How well do first-principles methods describe Pd5ZnSe (P4/mmm)?

Lattice constant c. Experiment gives 6.913 Å (single crystal, 100 K, single-crystal synchrotron X-ray diffraction). Calculations give 7 Å with r²SCAN and 6.912 Å with GGA-PBEsol.

Lattice constant a. In the lab it is 3.936 Å (single crystal, 100 K, single-crystal synchrotron X-ray diffraction). Calculations give 3.955 Å with r²SCAN and 3.928 Å with GGA-PBEsol.